Computed values

Compound; Space group; Case; Method; Remark; Result; lab value
Pt3IrGe2Si2; Pm; -; revTPSS; -; DOS within ~0.2 eV of E_F 0.244 states/eV per atom; -
LaIrSi3; I4mm; -; DFT-LDA; -; V/N 18 Å3/atom; volume = 17.99 Å³/atom (diffraction)
LiAlO2; P3m1; -; GGA-PBE; -; V/N 10 Å3/atom; LiAlO2 (P41212): volume = 10.43 Å³/atom (345 K, diffraction)
orthorhombic CoMn₂NiP₂; #31; +4.5% isotropic strain within the (001) plane; MACE-MPA-0 (machine-learned potential); -; V/N 12 Å3/atom; -
trigonal C₃Hf₅N₃Nb; #156; -; GGA-PBE; -; "lattice parameter a 3.233 Å; lattice constant c 15.82 Å; density ρ 12.33 g/cm³; avg. NN distance r_NN 2.275 Å; shortest N–X distance (X in the first shell) 2.279 Å; longest N–neighbour distance in the first coordination sphere 2.314 Å"; -
orthorhombic GeO₄Sn; #65; +1.5% axial strain in the [100] direction; PET-MAD-S 1.6 (machine-learned potential); -; frequency of the lowest Γ-point optical mode (negative values denote imaginary frequencies) 136.8 cm^-1; -
orthorhombic NbSi₈Ti₃; #25; +2% axial strain in the [100] direction; DFT-LDA; doubtful: the average over energy may be far from the value at the Fermi level itself, and can even change the other way; DOS within ~0.4 eV of E_F 0.347 states/eV per atom; -
orthorhombic GeSi; #44; -; PBE0; -; computed minimum direct band gap 1.682 eV; -
cubic BaHfNbO₆Sr; #216; -; GGA-PBE; -; enthalpy of formation -3.1 eV atom⁻¹; -
STeW; -; nanosheet; rSCAN; doubtful; VBM depth below vacuum 5.5 eV; -
BaSrZr2O6; Amm2; -2.4% uniaxial strain along [001]; rigid-ion Morse (force field); -; V/N 14 Å3/atom; -
monoclinic AgAlAs₂P₂; #5; -; MACE-MPA-0 (machine-learned potential); without LO-TO splitting; highest phonon wavenumber at q = 0 (without LO–TO splitting) 299 cm^-1; -
tetragonal MnNi₆Pt; #123; -1% axial strain in the [110] direction; GGA-PBEsol; -; magnetization M 0.8 μB per atom; -
orthorhombic Co₂IrSi₆; #71; -; GGA-PBEsol; -; enthalpy of formation -0.6 eV atom⁻¹; -
monoclinic Al₂AsGaInSb₃; #6; +1% axial strain in the [010] direction; r²SCAN; -; "E_strained − E_unstrained 0.747 meV per atom; uniaxial stress σ (positive in tension) 0.833 GPa"; -
cubic CN₃V₄; #221; at 7.5 gigapascals; r²SCAN; -; incompressibility 366 GPa; -